With PBEsol+DMFT, we obtain for Mn2CoAl (F-43m) (+1.5% shear strain between [110] and [001]) a computed VBM–CBM gap of 0.00 eV. Experimentally, unstrained GaSb (phase not stated) has a band gap of 0.68 eV (300 K, thermal band gap). Calculations on GaSb (R-3m) (+1% uniaxial strain along [0001]) with HSE12s yield a computed VBM–CBM gap of 0.45 eV. With HSE06, we obtain for Pd7Fe2 (Fmmm) a computed VBM–CBM gap of 0.00 eV. Calculations on Ir2LaB2 (Fddd) with HISS yield a DOS near E_F (about ±0.2 eV) of 0.310 states/eV per atom. Measurements on Mg3NSb (Pm-3m) find a smallest direct gap of 1.3 eV (film, 295 K, optical absorption onset). With TASK, we obtain for antiperovskite Mg3NSb (-1.6% biaxial strain in the (001) plane) a computed VBM–CBM gap of 1.85 eV. Calculations on Hf3Ge3N8 (R-3m) (-3% biaxial strain in the (11-20) plane) with OFR2 yield a computed minimum direct band gap of 1.599 eV. With optPBE-vdW, we obtain for RhPt5 (C2/m) a V/N of 15.6 Å³ per atom. Calculations on ZnIr3 (P-6m2) (on the lattice of Co3Zn) with PBEsol (remark: without LO-TO splitting) yield a highest-frequency Γ mode without LO–TO splitting of 422 1/cm.